Computed values

At the r2SCAN level, rhombohedral AlBN2 [R3m] (under 15 GPa) shows a volume per atom of 7.8 Å³/atom.

According to BLYP, rhombohedral PbGeSi8 [R3m] (remark: doubtful: it includes the strain energy of another functional's geometry) has a formation energy per atom of 0.19 eV per atom.

According to PET-OMAD-S (machine-learned potential), hexagonal silver fluoride [P63/mmc] has a volume per atom of 13.6 Å³/atom. As measured, AgF (Fm-3m) has a volume of 14.89 Å³/atom (diffraction).

According to GFN1-xTB (tight binding), tetragonal Ga4NP2As [I-42m] (+5.4% shear deformation between [110] and [001]) has a strain energy of 9.251 meV atom⁻¹ and a shear stress of 2.740 GPa.

According to PET-OMAD-S (machine-learned potential), orthorhombic indium gallium aluminum nitride InGa3Al2N6 [Pmm2] has a formation energy per atom of -0.77 eV per atom.

At the r2SCAN+rVV10 level, orthorhombic SrCa2As2P [Amm2] shows a volume per atom of 26.8 Å³/atom.

According to r2SCAN, trigonal barium lanthanum selenide BaLa2Se3 [P-3m1] (+3.6% shear deformation between [11-20] and [0001]) (remark: without LO-TO splitting) has a top zone-centre optical mode of 187 cm⁻¹.

According to PBEsol+DMFT, MoTe2 [Pnnm] has a largest long-lived d-shell local moment in the paramagnetic state of 0.171 μ_B, a max. instantaneous d moment of 1.774 μ_B and a QP mass enhancement of 1.160.

According to PBEsol, monoclinic tin silicide SnSi4 [C2/m] (remark: without LO-TO splitting) has a top zone-centre optical mode of 488 cm⁻¹.

At the PET-MAD-S 1.6 (machine-learned potential) level, tetragonal Pb4S3Se [I4/mmm] shows a volume per atom of 27.5 Å³/atom.

At the PBEsol level, orthorhombic Fr2AgBiBr3Cl3 [Fmm2] shows a volume per atom of 33.0 Å³/atom.

According to PBEsol, cubic Cu-Ni-In compound CuNi3In4 [Im-3m] has a bulk modulus B_0 of 130 GPa.

At the r2SCAN level, monoclinic La2Sn2S3OCl2 [Pm] (lattice parameters set to La2Pb2S3OCl2 values) (remark: without LO-TO splitting) shows a top zone-centre optical mode of 425 cm⁻¹.

At the r2SCAN level, SrAu2Zn [R-3m] shows an electron-phonon resistivity at 300 K of 12.7 μΩ cm.

According to LDA, YAlTe3 [P21/m] has a formation energy per atom of -0.83 eV per atom.

According to PET-OMat-S (machine-learned potential), tetragonal Ca-Mg-Zn-Al compound CaMgZn2Al [I-4m2] (-0.75% (001) biaxial strain) has a strain energy of 0.441 meV atom⁻¹ and an avg. in-plane stress (+ = tension) of -0.459 GPa.